First-principles data

| Formula | Symmetry | System | Method | Result | experiment |
|---|---|---|---|---|---|
| HfSn2S5Se | P3m1 | - | LDA | computed minimum vertical band gap 1.076 eV | - |
| magnesium gallium aluminum oxide Mg₂Ga₃AlO₈ | R3m, #160 | -2.25% biaxial strain in the (0001) plane, other dimensions held | r²SCAN+rVV10 | computed minimum vertical band gap 4.285 eV | - |
| ZnAlSbTe | R3m, #160 | +1% uniaxial strain along [1-100] | HSE06 | computed minimum vertical band gap 1.967 eV | - |
| Ca2Al2S5 | Ima2 | - | HSE06 | computed minimum vertical band gap 2.203 eV; Hill-averaged shear modulus GH 28.68 GPa; modulus of elasticity (Hill average) 75.34 GPa; Poisson's ratio νH in the Hill approximation 0.313; isotropic aggregate VP 6.407 km s⁻¹; vt (polycrystal) 3.340 km s⁻¹ | - |
| wurtzite BeS | P6₃mc, #186 | at 16 GPa | TPSS | computed minimum vertical band gap 5.391 eV | - |
| Zn₂GeSeS₃ | Cm, #8 | - | evGW@r²SCAN | computed minimum vertical band gap 4.078 eV | - |
| low quartz (SiO₂) | - | - | r²SCAN+D4 | computed minimum vertical band gap 6.937 eV | SiO2 (P42/mnm): optical gap = 8.75 eV (single crystal, 290 K, optical absorption threshold) |
| Cd₃Zn₂Se₂Te₃ | R3m, #160 | +1.5% biaxial strain in the (0001) plane, other dimensions held | HSE06 | computed minimum vertical band gap 1.182 eV; strain-induced change in total energy 4.452 meV/atom; ⟨σ∥⟩ (tension positive) 1.524 GPa | - |